{"formula": "TiBiSc2O6", "sg": "R32, #155", "xc": "DFT-LDA", "net moment [μB/atom]": 0.02}
{"formula": "CrNbCSi", "sg": "R3m, #160", "case": "-1.6% biaxial strain parallel to (0001)", "xc": "r2SCAN meta-GGA", "net moment [μB/atom]": 0.50}
{"formula": "ScBi2FeO6", "sg": "R3", "case": "+2% biaxial strain in the (0001) plane, other dimensions held", "xc": "HSE06 hybrid DFT", "net moment [μB/atom]": 0.50}
{"formula": "BiVN2F2", "sg": "Cmmm, #65", "xc": "revTPSS", "net moment [μB/atom]": 0.19}
{"formula": "Mo2IrCo", "sg": "P3m1, #156", "case": "-0.5% biaxial strain parallel to (0001)", "xc": "DFT (PBEsol)", "net moment [μB/atom]": 0.15}
{"formula": "EuZnSiSe4", "sg": "Ama2, #40", "case": "+1% biaxial strain in (010), no Poisson relaxation", "xc": "DFT-LDA", "net moment [μB/atom]": 1.00}
{"formula": "AuFeSe2", "sg": "R3m", "xc": "SCAN", "net moment [μB/atom]": 1.04}
{"formula": "EuCo10Si2", "sg": "P4/nmm, #129", "xc": "PBE+U", "net moment [μB/atom]": 0.45}
{"formula": "Sc2FeAlO6", "sg": "C2/m", "xc": "DFT (PBEsol)", "remark": "doubtful", "net moment [μB/atom]": 0.23}
{"formula": "CoCu", "sg": "P-6m2, #187", "case": "under uniaxial strain of -1.6% in the [11-20] direction", "xc": "DFT (PBE)", "net moment [μB/atom]": 0.78}
{"formula": "CoCu3", "sg": "Cmmm, #65", "xc": "DFT (PBEsol)", "net moment [μB/atom]": 0.36}
{"formula": "LiFe6Ge3Si", "sg": "R3m, #160", "case": "under uniaxial strain of -2.4% in the [0001] direction", "xc": "DFT (PBE)", "net moment [μB/atom]": 0.83}
{"formula": "CrFeCl3Br3", "sg": "R3, #146", "xc": "rev-vdW-DF2", "net moment [μB/atom]": 0.25}
{"formula": "Sr2TiVTe6", "sg": "P-3m1, #164", "xc": "DFT (PBE)", "net moment [μB/atom]": 0.13}
{"formula": "NdSe", "sg": "Fm-3m, #225", "case": "using the NdTe cell parameters", "xc": "DFT (PBE)", "net moment [μB/atom]": 1.91}
{"formula": "Na2CoSnO4", "sg": "Pc, #7", "xc": "PBE+U", "net moment [μB/atom]": 0.38}
{"formula": "Ni3Pd", "sg": "Pmm2, #25", "expt.": "Ni0.75Pd0.25 (alloy, Fm-3m): saturation moment per atom = 0.59 μB", "xc": "r2SCAN meta-GGA", "net moment [μB/atom]": 0.65}
{"formula": "LuNi5", "sg": "P6/mmm", "case": "+1.2% biaxial strain in the (11-20) plane", "xc": "revPBE", "net moment [μB/atom]": 0.23}
{"formula": "CoPd", "sg": "P3m1, #156", "case": "under uniaxial strain of +1.2% in the [0001] direction", "expt.": "unstrained CoPd (phase not stated): saturation moment per atom = 1.16 μB", "xc": "DFT (PBE)", "net moment [μB/atom]": 1.09}
{"formula": "CuZr", "sg": "Pm-3m, #221", "case": "under uniaxial strain of -0.8% in the [110] direction", "xc": "DFT (PBE)", "remark": "doubtful", "net moment [μB/atom]": 0.17}
{"formula": "calcite-type FeCO3", "case": "+2% biaxial strain parallel to (11-20)", "xc": "DFT-LDA", "net moment [μB/atom]": 0.80}
{"formula": "ScTiBiAlO6", "sg": "R3", "case": "+1.6% biaxial strain in the (0001) plane, other dimensions held", "xc": "DFT (PBEsol)", "net moment [μB/atom]": 0.06}
{"formula": "alpha-BiFeO3", "case": "under 20 GPa", "expt.": "BiFeO3 (perovskite): saturation moment per atom = 0.01 μB (in a saturating field, 5 K, weak ferromagnetism of canted antiferromagnet, epitaxial film, SQUID magnetometry)", "xc": "DFT (PBE)", "net moment [μB/atom]": 0.00}
{"formula": "Sr2Co2O5", "sg": "P4/mmm, #123", "case": "FM state", "xc": "DFT (PBEsol)", "net moment [μB/atom]": 0.57}
{"formula": "rhombohedral LaFeO3", "case": "FM state", "expt.": "LaFeO3 (orthorhombic perovskite, Pnma): saturation moment per atom = 0.0088 μB (single crystal, in a saturating field, weak ferromagnetic moment of canted antiferromagnet)", "xc": "HSE03", "net moment [μB/atom]": 1.00}
{"formula": "RuCoNi2", "sg": "Cc, #9", "case": "under uniaxial strain of -2.4% in the [100] direction", "xc": "DFT (PBE)", "net moment [μB/atom]": 0.72}
{"formula": "TiV2NbO8", "sg": "C2/m, #12", "case": "-0.5% biaxial strain parallel to (010)", "xc": "DFT (PBE)", "net moment [μB/atom]": 0.25}
{"formula": "NiAg", "sg": "R-3m", "xc": "DFT (PBE)", "remark": "doubtful", "net moment [μB/atom]": 0.12}
{"formula": "Sr3FeWO7", "sg": "I4mm, #107", "xc": "TPSS", "net moment [μB/atom]": 0.31}
{"formula": "W3Mo3Co7", "sg": "R3m, #160", "xc": "DFT (PBEsol)", "net moment [μB/atom]": 0.09}
{"formula": "CoNiTi2O6", "sg": "R3, #146", "case": "under uniaxial strain of +3.6% in the [0001] direction", "xc": "r2SCAN meta-GGA", "remark": "not the ground state", "net moment [μB/atom]": 0.50}
{"formula": "CeAgSn", "sg": "P63mc", "xc": "DFT (PBEsol)", "net moment [μB/atom]": 0.33}